Simulation summary

Task: estimate the N12-SX result for the (11-20) surface of MgCd3STe3 (#156) (11.1 Å film).
Answer: calculated bandgap energy 2.40 eV

Task: estimate the PBEsol result for HfZrSi2C4 (#156).
Answer: calculated bandgap energy 0.74 eV

Task: estimate the HSE06 result for a 2D sheet of SnZnSSe (#156) (1 layer).
Answer: calculated bandgap energy 2.36 eV

Q: What does HSE06 give for LaZr8 (#139)?
A: The calculated bandgap energy is 0.00 eV.

Task: estimate the r2SCAN+rVV10 result for the (001) surface of VMo2 (#12) (4.4 Å film).
Answer: calculated bandgap energy 0.00 eV

Task: estimate the HSE06 result for the (110) surface of BaPdZnSb2 (#129) (9.5 Å film).
Answer: calculated bandgap energy 0.00 eV

Q: What does BEEF-vdW give for Ag12CuAu (#65)?
A: The calculated bandgap energy is 0.00 eV.

Task: estimate the GW (G₀W₀@PBEsol) result for Sn2Ge6S4Te3Se (#8) (remark: doubtful: the gap is so narrow that the bands may be crossed or inverted).
Answer: calculated bandgap energy 0.11 eV

Task: estimate the PBEsol result for Cu2GeSeS2 (Cc) (remark: doubtful: the gap is so narrow that the bands may be crossed or inverted).
Answer: calculated bandgap energy 0.03 eV

Q: What does HISS+SOC give for the (001) surface of MgBi2O6 (P42/mnm) (9.8 Å film)?
A: The calculated bandgap energy is 2.82 eV.
Measurements on MgBi2O6 (P42/mnm) find an optical gap of 1.8 eV (at an unstated temperature, on a degenerate n-type polycrystal).

Q: What does PBEsol+D3 give for the (010) surface of In5P2As2Sb (#8) (4.3 Å film)?
A: The calculated bandgap energy is 1.70 eV.

Task: estimate the HISS result for a film, in (11-20) orientation, of KZnP (about 10 Å thick (on the ordered crystal's own axes), with Cs for the outermost K).
Answer: calculated bandgap energy 2.14 eV